1. WNi2Al (P63/mmc): r2SCAN meta-GGA density ρ 10.66 g/cm³, average distance from each atom to its closest neighbor 2.422 angstrom, lattice parameter along the a axis 3.975 angstrom, cell parameter along the c axis 7.473 angstrom, average of the 8 shortest interatomic distances from the W site 2.577 angstrom
2. L12 MnNi3, [001] axis strained uniaxially by -1%: r2SCAN meta-GGA density ρ 8.613 g/cm³, average distance from each atom to its closest neighbor 2.501 angstrom, minimum first-shell coordination distance d_min of Ni 2.501 angstrom, maximum first-shell bond length around nickel 2.518 angstrom, average transverse strain 0.366 %
3. hexagonal Ge2RhSi3Zr3 (P-62m, hexagonal): r2SCAN meta-GGA density ρ 6.713 g/cm³, average distance from each atom to its closest neighbor 2.606 angstrom, lattice parameter along the a axis 6.717 angstrom, cell parameter along the c axis 3.837 angstrom, average of the 12 shortest interatomic distances from the Si site 2.861 angstrom
4. orthorhombic BaCaCu4N2Si4 (Cmmm, orthorhombic): r2SCAN meta-GGA density ρ 5.040 g/cm³, average distance from each atom to its closest neighbor 2.112 angstrom, lattice parameter along the a axis 5.610 angstrom, unit-cell edge length b 11.98 angstrom, cell parameter along the c axis 5.608 angstrom, average nearest-neighbor distance around Ca (CN = 4) 2.805 angstrom
5. tetragonal BaCaO6RuSr (I-4, tetragonal): DFT (PBEsol) density ρ 5.567 g/cm³, average distance from each atom to its closest neighbor 2.091 angstrom, lattice parameter along the a axis 5.750 angstrom, cell parameter along the c axis 8.339 angstrom, average nearest-neighbor distance around Ba (CN = 12) 2.918 angstrom, average nearest-neighbor distance around Sr (CN = 12) 2.911 angstrom
6. MgCu2SnTe4 (P-42m): r2SCAN meta-GGA density ρ 5.406 g/cm³, average distance from each atom to its closest neighbor 2.641 angstrom, lattice parameter along the a axis 6.220 angstrom, cell parameter along the c axis 6.197 angstrom, average of the 4 shortest interatomic distances from the Te site 2.694 angstrom
7. tetragonal AsCuGa2Se2 (I-4m2, tetragonal): r2SCAN meta-GGA density ρ 5.445 g/cm³, average distance from each atom to its closest neighbor 2.419 angstrom, lattice parameter along the a axis 3.966 angstrom, cell parameter along the c axis 16.90 angstrom, average of the 4 shortest interatomic distances from the Se site 2.431 angstrom
8. cubic GaSb, +1% biaxial strain parallel to (001): r2SCAN meta-GGA density ρ 5.455 g/cm³, average distance from each atom to its closest neighbor 2.665 angstrom, minimum first-shell coordination distance d_min of Ga 2.665 angstrom, maximum first-shell bond length around gallium 2.665 angstrom, out-of-plane strain normal to (001) -0.856 % [expt.: unstrained GaSb (F-43m): density = 5.6137 g/cm³ (single crystal, 298 K)]
9. trigonal CsKRb2Te2 (P-3m1, trigonal): DFT (PBEsol) density ρ 4.000 g/cm³, average distance from each atom to its closest neighbor 3.635 angstrom, lattice parameter along the a axis 6.025 angstrom, cell parameter along the c axis 7.897 angstrom, average of the 7 shortest interatomic distances from the Rb site 3.735 angstrom
10. orthorhombic NiPbSn3 (C2221, orthorhombic): r2SCAN meta-GGA density ρ 8.381 g/cm³, average distance from each atom to its closest neighbor 2.712 angstrom, lattice parameter along the a axis 6.288 angstrom, unit-cell edge length b 12.46 angstrom, cell parameter along the c axis 6.292 angstrom, average nearest-neighbor distance around Sn (CN = 8) 3.024 angstrom
11. orthorhombic Al2As3BiIn2 (Amm2, orthorhombic): r2SCAN meta-GGA density ρ 5.373 g/cm³, average distance from each atom to its closest neighbor 2.562 angstrom, lattice parameter along the a axis 4.253 angstrom, unit-cell edge length b 8.597 angstrom, cell parameter along the c axis 12.13 angstrom, average of the 4 shortest interatomic distances from the Bi site 2.745 angstrom
12. tetragonal Co2RhTi3 (P4/mmm, tetragonal): DFT (PBEsol) density ρ 7.600 g/cm³, average distance from each atom to its closest neighbor 2.564 angstrom, lattice parameter along the a axis 2.938 angstrom, cell parameter along the c axis 9.222 angstrom, average of the 14 shortest interatomic distances from the Rh site 2.804 angstrom
13. tetragonal Al3Cu (P4/nmm, tetragonal): r2SCAN meta-GGA density ρ 4.110 g/cm³, average distance from each atom to its closest neighbor 2.643 angstrom, lattice parameter along the a axis 2.787 angstrom, cell parameter along the c axis 15.03 angstrom, average of the 12 shortest interatomic distances from the Cu site 2.662 angstrom
14. ZrRuZn2 (P4/mmm): r2SCAN meta-GGA density ρ 8.541 g/cm³, average distance from each atom to its closest neighbor 2.674 angstrom, lattice parameter along the a axis 3.782 angstrom, cell parameter along the c axis 4.392 angstrom, average of the 12 shortest interatomic distances from the Zn site 2.823 angstrom
15. AgBiCl6Cs2 double perovskite (Fm-3m, cubic): HSE06 hybrid DFT density ρ 4.075 g/cm³, average distance from each atom to its closest neighbor 2.939 angstrom, lattice parameter along the a axis 10.90 angstrom, average of the 6 shortest interatomic distances from the Ag site 2.747 angstrom [expt.: a = 10.775 Å (powder X-ray diffraction at room temperature)]
16. monoclinic As3In4P (Cm, monoclinic): r2SCAN meta-GGA density ρ 5.341 g/cm³, average distance from each atom to its closest neighbor 2.604 angstrom, lattice parameter along the a axis 15.88 angstrom, unit-cell edge length b 4.277 angstrom, cell parameter along the c axis 7.400 angstrom, lattice parameter β (conventional cell) 117.8 degrees